DFT results

Crystal	Symmetry	Functional	Remark	Result	observed
Mg<sub>7</sub>Hg<sub>8</sub>RhO<sub>16</sub>	C2/m, no. 12	r2SCANh	-	largest atomic magnetic moment 0.08 μ_B; spontaneous magnetization 0.02 T	-
MgFe2O(PO4)2	Pnma	r2SCAN+U	-	largest atomic magnetic moment 4.00 μ_B; spontaneous magnetization 0.00 T; ferromagnetic stabilization energy relative to the lowest competing magnetic order -87 meV per magnetic atom	-
TiV<sub>2</sub>O<sub>4</sub>	C2/m, no. 12	r2SCAN+U	-	largest atomic magnetic moment 1.87 μ_B; spontaneous magnetization 0.00 T; magnitude of the spin polarisation of the Fermi-level density of states 0.00 %; ferromagnetic stabilization energy relative to the lowest competing magnetic order -128 meV per magnetic atom	-
Bi<sub>16</sub>CdNi<sub>7</sub>O<sub>48</sub>	C2/m, no. 12	r2SCAN+U	the magnetic order is undecided	largest atomic magnetic moment 1.69 μ_B; spontaneous magnetization 0.02 T; magnitude of the spin polarisation of the Fermi-level density of states 76 %; ferromagnetic stabilization energy relative to the lowest competing magnetic order -10 meV per magnetic atom	-
FeIn(BO3)2	R-3	r2SCAN	-	largest atomic magnetic moment 4.00 μ_B; spontaneous magnetization 0.00 T; ferromagnetic stabilization energy relative to the lowest competing magnetic order -13 meV per magnetic atom	-
mullite-type YMn2O5	-	HSE06	-	largest atomic magnetic moment 3.25 μ_B; spontaneous magnetization 0.00 T; ferromagnetic stabilization energy relative to the lowest competing magnetic order -15 meV per magnetic atom	YMn2O5 (phase not stated): ordered moment = 2.78 μB (for Mn, 4.2 K, Mn4+ site, helical order, neutron diffraction)
Li3CrV2O6	C2/m	r2SCAN+U+rVV10	-	largest atomic magnetic moment 2.40 μ_B; spontaneous magnetization 0.00 T; ferromagnetic stabilization energy relative to the lowest competing magnetic order -60 meV per magnetic atom	-
Sc3MoO6	R-3	r2SCAN+U+rVV10	-	largest atomic magnetic moment 1.73 μ_B; spontaneous magnetization 0.00 T; ferromagnetic stabilization energy relative to the lowest competing magnetic order -2 meV per magnetic atom	-
CaGdMg<sub>2</sub>	P4/mmm, no. 123	r2SCAN+rVV10	-	largest atomic magnetic moment 7.56 μ_B; spontaneous magnetization 0.00 T; magnitude of the spin polarisation of the Fermi-level density of states 0.00 %; ferromagnetic stabilization energy relative to the lowest competing magnetic order -35 meV per magnetic atom	-
Ti<sub>2</sub>Sn	P-62m, no. 189	r2SCAN	the magnetic order is undecided	largest atomic magnetic moment 0.32 μ_B; spontaneous magnetization 0.00 T; magnitude of the spin polarisation of the Fermi-level density of states 0.00 %; ferromagnetic stabilization energy relative to the lowest competing magnetic order -1 meV per magnetic atom	-
Sm<sub>16</sub>WZn<sub>7</sub>Sb<sub>32</sub>	I-42m, no. 121	r2SCAN+rVV10	4f moments left out	largest atomic magnetic moment 0.60 μ_B; spontaneous magnetization 0.02 T	-
Mn<sub>3</sub>Ga<sub>2</sub>O<sub>8</sub>	C2/m, no. 12	r2SCAN+U	-	largest atomic magnetic moment 3.29 μ_B; spontaneous magnetization 0.00 T; ferromagnetic stabilization energy relative to the lowest competing magnetic order -17 meV per magnetic atom	-
HfTi<sub>6</sub>Sn<sub>4</sub>	R-3m, no. 166	r2SCAN	the magnetic order is undecided	largest atomic magnetic moment 0.70 μ_B; spontaneous magnetization 0.00 T; magnitude of the spin polarisation of the Fermi-level density of states 0.00 %; ferromagnetic stabilization energy relative to the lowest competing magnetic order -3 meV per magnetic atom	-
Co<sub>2</sub>NbSe<sub>2</sub>	Pnma, no. 62	r2SCAN+rVV10	-	largest atomic magnetic moment 1.17 μ_B; spontaneous magnetization 0.00 T; magnitude of the spin polarisation of the Fermi-level density of states 0.00 %; ferromagnetic stabilization energy relative to the lowest competing magnetic order -19 meV per magnetic atom	-
Lu<sub>2</sub>V<sub>2</sub>O<sub>7</sub>	C2/m, no. 12	r2SCAN+rVV10	the magnetic order is undecided	largest atomic magnetic moment 0.77 μ_B; spontaneous magnetization 0.15 T; ferromagnetic stabilization energy relative to the lowest competing magnetic order 0.0 meV per magnetic atom	Lu2V2O7 (Fd-3m): ordered moment = 0.97 μB (powder, for V, 5 K, SQUID saturation moment per V); Lu2V2O7 (pyrochlore, Fd-3m): saturation moment per atom = 0.169 μB (4.2 K)
Hg<sub>3</sub>Cd<sub>8</sub>MoTe<sub>12</sub>	P1, no. 1	r2SCAN+rVV10	the magnetic order is undecided	largest atomic magnetic moment 2.67 μ_B; spontaneous magnetization 0.00 T; ferromagnetic stabilization energy relative to the lowest competing magnetic order -1 meV per magnetic atom	-
Sr<sub>8</sub>Y<sub>3</sub>Cu<sub>8</sub>ScNb<sub>4</sub>O<sub>32</sub>	P1, no. 1	r2SCAN+U	-	largest atomic magnetic moment 0.61 μ_B; spontaneous magnetization 0.00 T; ferromagnetic stabilization energy relative to the lowest competing magnetic order -156 meV per magnetic atom	-
Mg7NbBe8Si16P32	I-4	r2SCAN	the magnetic order is undecided	largest atomic magnetic moment 0.58 μ_B; spontaneous magnetization 0.01 T; ferromagnetic stabilization energy relative to the lowest competing magnetic order 0.0 meV per magnetic atom	-
Sr24Ca7MnO32	R3m	r2SCAN	the magnetic order is undecided	largest atomic magnetic moment 3.96 μ_B; spontaneous magnetization 0.06 T; ferromagnetic stabilization energy relative to the lowest competing magnetic order 0.0 meV per magnetic atom	-
GdMg<sub>2</sub>Sn	I4/mmm, no. 139	r2SCAN	the magnetic order is undecided	largest atomic magnetic moment 7.36 μ_B; spontaneous magnetization 0.92 T; magnitude of the spin polarisation of the Fermi-level density of states 24 %	-
ErFe6Al6 intermetallic	Immm	r2SCAN	4f moments left out; the magnetic order is undecided	largest atomic magnetic moment 2.31 μ_B; spontaneous magnetization 0.77 T; magnitude of the spin polarisation of the Fermi-level density of states 1 %; ferromagnetic stabilization energy relative to the lowest competing magnetic order 3 meV per magnetic atom	-
ScCo2Ga3	Cmcm	r2SCAN	-	largest atomic magnetic moment 0.67 μ_B; spontaneous magnetization 0.00 T; magnitude of the spin polarisation of the Fermi-level density of states 0.00 %; ferromagnetic stabilization energy relative to the lowest competing magnetic order -5 meV per magnetic atom	-
La<sub>6</sub>Fe<sub>13</sub>Al	I4/mcm, no. 140	r2SCAN	the magnetic order is undecided	largest atomic magnetic moment 2.90 μ_B; spontaneous magnetization 0.00 T; magnitude of the spin polarisation of the Fermi-level density of states 0.00 %; ferromagnetic stabilization energy relative to the lowest competing magnetic order -1 meV per magnetic atom	-
PrCoB	P4/nmm, no. 129	r2SCAN+rVV10	4f moments left out; the magnetic order is undecided	largest atomic magnetic moment 0.06 μ_B; spontaneous magnetization 0.07 T; magnitude of the spin polarisation of the Fermi-level density of states 5 %	-